With DFT (r2SCAN), we obtain for ordered BeZnS0.5Te1.5 (R3m) a volume of 23.3 Å³/atom.
With DFT (LDA), we obtain for MnFe2Al intermetallic (P4/mmm) a volume of 11.1 Å³/atom.
Calculations on Co5Pd2 intermetallic (Immm) (AFM, alternating (110) planes) with DFT (PBEsol) yield a calculated band gap Eg of 0.00 eV.
With MACE-MPA-0+D3(BJ) (machine-learned potential), we obtain for B2Br3I3 (Pm) (at 6 GPa) a volume of 26.9 Å³/atom.
Calculations on calcium copper zinc selenide (CaCuZn2Se4) (I-42m) with PET-OMat-S (machine-learned potential) yield a min. optical phonon freq. at Γ (imag. as negative) of 45.64 cm-1.
Calculations on RuNi2Cu3 (Pm) (+2% biaxial strain in the (010) plane) with DFT (PBEsol) yield a volume of 11.7 Å³/atom.
With PBEsol+U+SOC, we obtain for gadolinium cobalt germanide (GdCo2Ge2) (I4/mmm) a density of electronic states g(E) within roughly 0.4 eV on either side of the Fermi level of 0.705 states/eV per atom, a maximum spin magnetic moment on a single atom of 6.894 μ_B and a magnitude of the largest atomic orbital magnetic moment of 0.005 μ_B.
With DFT (PBEsol), we obtain for Cu6SnMoS8 (F-43m) (at 2 GPa) an average electron effective mass of 0.16 m_e.
With r2SCAN+D4, we obtain for CO2 (P42/mnm) a volume of 13.5 Å³/atom. In the lab, CO2 (Pa-3) shows a volume of 14.82 Å³/atom (150 K, diffraction).
With DFT (PBEsol), we obtain for CrNb2CN2 (P-3m1) a calculated band gap Eg of 0.00 eV.
With DFT (PBEsol), we obtain for TlCaSbCl6 (P312) (lattice parameters set to CsCaSbCl6 values) an average electron effective mass of 1.34 m_e.
Calculations on potassium niobium oxide (KNbO3) (Amm2) with mTASK (remark: doubtful) yield a reciprocal of the direction-averaged inverse hole effective mass of 1.640 m_e.
Calculations on BaSrCaLaTe4 (P2/m) with DFT (PBEsol) yield a volume of 34.9 Å³/atom.
Calculations on lithium lanthanum selenide (LiLaSe2) (R-3m) with AM05 yield a heat of formation of -1.76 eV/atom.
Calculations on C (Cmcm) with DFT (r2SCAN) yield a calculated band gap Eg of 3.04 eV. Experiment gives C (diamond, Fd-3m) a band gap of 5.3 eV (300 K).
Calculations on Co6PtPd (P4/mmm) (+1.2% uniaxial strain along [110]) with PBEsol+DMFT yield a largest persistent d-electron local moment in the paramagnet of 1.206 μ_B, a largest instantaneous d-shell magnetic moment of 1.752 μ_B and a quasi-particle mass in units of the bare band mass of 2.824.
Calculations on ZnNi5 (Cmmm) (-3% uniaxial strain along [100]) with DFT (PBEsol) yield an a of 3.398 angstrom, a lattice constant b of 10.61 angstrom, a lattice constant c of 3.539 angstrom, a volumetric mass density of 9.339 g/cm³, a mean NN distance of 2.427 angstrom and a shortest Ni nearest-neighbour distance of 2.407 angstrom.
With hybrid DFT (HSE06), we obtain for nickel tungsten oxide (NiWO4) (P2/c) (under an applied pressure of 2 GPa) a calculated band gap Eg of 3.31 eV. When NiWO4 (wolframite, P2/c) at ambient pressure is measured, the band gap is 2.97 eV.
Calculations on scandium gallium oxide (Sc3GaO) (Pmmm) with DFT (PBEsol) (remark: without LO-TO splitting) yield a highest Γ-point phonon frequency of 531 cm-1.
Calculations on ordered Sr0.25Ba0.75Au (P3m1) with DFT (PBEsol) yield a min. optical phonon freq. at Γ (imag. as negative) of 11.78 cm-1.
Calculations on SbS2 (C2/m) with DFT (LDA) yield a calculated lowest direct bandgap of 1.403 eV.
Calculations on TiCu2Pt intermetallic (P4/mmm) with PET-OMat-S (machine-learned potential) yield a min. optical phonon freq. at Γ (imag. as negative) of 88.53 cm-1.
Calculations on TaPt intermetallic (Pmma) with BEEF-vdW yield a density of electronic states g(E) within roughly 0.2 eV on either side of the Fermi level of 0.862 states/eV per atom, a Fermi-surface average of vF of 3.749 10⁵ m/s, a shear modulus (VRH average) of 100.3 GPa, a modulus of elasticity (Hill average) of 263.6 GPa, a Poisson's ratio (Voigt–Reuss–Hill average) of 0.314 and an isotropic aggregate VP of 4.439 km/s.
Calculations on GaAl3N3Sb (P3m1) with hybrid DFT (HSE06) yield a calculated band gap Eg of 0.00 eV.